C2H10CrN2O4 (P212121): calculated and measured properties

Volume: measured: 9.29 Å³/atom (293 K, diffraction) | calculated: r2SCAN+U+rVV10 8.81 Å³/atom